- BaLu2ZnSe5 (I4/mcm): PET-MAD-S 1.6 (machine-learned potential) mean atomic volume 24 Å3/atom
- tin monoxide (SnO) (P6_3mc): vdW-DF3-opt2 mean atomic volume 17 Å3/atom; vs measured: SnO (P4/nmm): volume = 17.46 Å³/atom (diffraction)